First-principles data

| formula | symmetry | system | theory | remark | result | measured |
|---|---|---|---|---|---|---|
| 2H-SiC | P63mc | - | PBEsol | - | ΔE_f -0.27 eV atom⁻¹ | SiC (phase not stated): formation enthalpy -65.3 kJ/mol, or -0.338 eV/atom (298 K) |
| Mg7Hf | Fm-3m, No. 225 | - | PBE | - | ΔE_f 0.09 eV atom⁻¹ | - |
| Zr2CSn MAX phase | P6_3/mmc, No. 194 | under biaxial strain of +1.5% in the (0001) plane, other dimensions fixed | r2SCAN | - | average DOS within approximately ±0.2 eV of the Fermi level 0.371 states/eV per atom; E_strain 7.636 meV per atom; average in-plane stress (σ_xx + σ_yy)/2 (tensile > 0) 4.498 GPa | - |
| titanium arsenide | P6_3/mmc, No. 194 | -1.5% uniaxial deformation along [1-100], cell otherwise fixed | LDA+SOC | - | average DOS within approximately ±0.2 eV of the Fermi level 0.458 states/eV per atom | - |
| H2MnFeO4 | Pmc2_1, No. 26 | P = 4 GPa | PBEsol | - | net magnetic moment μ 0.16 μ_B/atom | - |
| silica | I4/mmm, No. 139 | - | PBEsol | - | a-axis length 8.977 Å; lattice parameter c 5.255 Å; ρ_calc 1.885 g/cc; average nearest-neighbor distance ⟨d_NN⟩ 1.611 Å; min. O–1NN distance 1.608 Å; longest O bond length in the first coordination shell 1.615 Å | SiO2 (hexagonal quartz-like): density 2.65 g/cm³ |
| CoRuNi2Ge4 | Pm, No. 6 | under uniaxial strain of +1.2% in the [010] direction | PBEsol | - | longest Co bond length in the first coordination shell 2.553 Å; average lateral strain -0.425 % | - |
| ordered MoS0.5Se0.25Te1.25 | Pm, No. 6 | - | rev-vdW-DF2 | - | theoretical energy band gap 0.54 eV | - |
| ordered In0.5Ga0.5As0.5Sb0.5 | R3m, No. 160 | biaxial ε_∥ = +1%, (10-10) plane | PBEsol | - | DOS at E_F 0.105 states/eV per atom; E_strain 1.587 meV per atom; average in-plane stress (σ_xx + σ_yy)/2 (tensile > 0) 0.877 GPa | - |
| iron selenide | R-3m, No. 166 | keeping the MnSe lattice | PBE | - | theoretical energy band gap 0.00 eV | - |
| L21 MnCo2Ga | - | - | PBE | - | average DOS within approximately ±0.2 eV of the Fermi level 0.589 states/eV per atom; avg. Fermi velocity v_F 1.936 10⁵ m/s; spin polarisation of the electronic states near the Fermi level 68.08 %; largest on-site spin moment 2.662 μ_B | ordered moment 3 μB (L21, for Mn) |
| HfGeSi2O8 | P3, No. 143 | - | r2SCAN | doubtful | directionally averaged hole effective mass (harmonic mean) 2.388 m₀ | - |
| titanium orthosilicate | P2, No. 3 | - | LDA | doubtful | electron effective mass 1.69 m₀ | - |
| ZrSSe | - | two-dimensional (2D) nanosheet, keeping the PtSSe lattice | HSE06 | doubtful | electron affinity (EA) 5.00 eV | - |
| TiPt3S6Se2 | P3m1, No. 156 | - | PBE+D3(BJ) | - | cell volume per atom 18.5 Å³/atom | - |
| ordered Ga0.5Al0.5P0.25As0.75 | Cm, No. 8 | +2% uniaxial deformation along [100], cell otherwise fixed | MACE-MPA-0 (machine-learned potential) | - | E_strain 4.007 meV per atom; axial stress under uniaxial loading (tensile positive) 2.765 GPa | - |
| ordered Cd0.5Zn0.5O | R-3m, No. 166 | - | MACE-MPA-0 (machine-learned potential) | - | ΔE (vs. P4/mmm phase) -63.56 meV per atom | - |
| WTiO4 | Pmn2_1, No. 31 | +3.6% [010]/[001] shear strain | PBE | doubtful: the average over energy may be far from the value at the Fermi level itself, and can even change the other way | average DOS within approximately ±0.4 eV of the Fermi level 0.417 states/eV per atom | - |
| fcc platinum | - | - | r2SCAN | - | C44 63.22 GPa; Poisson's ratio from the Hill-averaged bulk and shear moduli 0.406; longitudinal sound speed in the polycrystalline material 4.056 km s⁻¹; transverse elastic wave velocity in the polycrystal 1.617 km s⁻¹; Debye temperature (elastic) 219.6 K | C44 76.5 GPa (single crystal, 300 K), Poisson's ratio 0.38 (polycrystal, 295 K), longitudinal speed of sound 3.96 km/s (298 K), transverse speed of sound 1730 m/s (293 K), Debye temperature 240 K (compiled low-temperature limit) |
| TiTaVN3 | Imm2 | - | LDA | - | average DOS within approximately ±0.2 eV of the Fermi level 0.573 states/eV per atom | - |
| InGaAlN3 | P3m1, No. 156 | biaxial ε_∥ = +1.5%, (11-20) plane | PBE | - | cell volume per atom 10.6 Å³/atom | - |
| AuAg2In | P-6m2, No. 187 | - | PBEsol | - | ΔE_f 0.01 eV atom⁻¹ | - |
| scandium phosphate | I-4, No. 82 | - | PBE | - | polycrystalline shear modulus in the Voigt-Reuss-Hill approximation 15.31 GPa; E_Hill 41.45 GPa; C11 71.62 GPa; C12 25.41 GPa; C13 41.98 GPa | - |
| ordered Hf0.5Zr0.5O2 | P-4m2, No. 115 | biaxial ε_∥ = -0.8%, (110) plane | PBEsol | - | strain component in the direction normal to (110) 0.326 % | - |
| ZnCdGa4O8 | F-43m | -4.5% biaxial strain in the (001) plane | SevenNet-l3i5 (machine-learned potential) | - | E_strain 24.85 meV per atom; average in-plane stress (σ_xx + σ_yy)/2 (tensile > 0) -8.051 GPa | - |
| Hg7S4Se3 | R3m, No. 160 | - | Stillinger-Weber (force field) | - | C44 19.50 GPa | - |
| ordered LiCl0.5Br0.5 | R-3m, No. 166 | +2.25% [1-100]/[0001] shear strain | PBE | without LO-TO splitting | top zone-centre optical mode 369 1/cm | - |
| ordered YSc0.5Al0.5N2 | Pmm2, No. 25 | - | PET-OMAD-S (machine-learned potential) | - | minimum optical phonon frequency ω_min at the Γ point (imaginary modes negative) -280.3 1/cm | - |
| SnMoO5 | P2_1/m, No. 11 | biaxial ε_∥ = +0.8%, (001) plane | rev-vdW-DF2 | - | cell volume per atom 12.8 Å³/atom | - |
| Sc6InN7 | Immm, No. 71 | P = 9 GPa | LDA | - | theoretical lowest direct bandgap 0.282 eV | - |
| Nb3TaO8 | C222 | +2% biaxial strain in the (100) plane | PBEsol | - | E_strain 6.845 meV per atom; average in-plane stress (σ_xx + σ_yy)/2 (tensile > 0) 4.862 GPa | - |
| Sc2InN3 | P4/mmm | +1.5% uniaxial strain along [001] | MACE-MPA-0 (machine-learned potential) | without LO-TO splitting | top zone-centre optical mode 555 1/cm | - |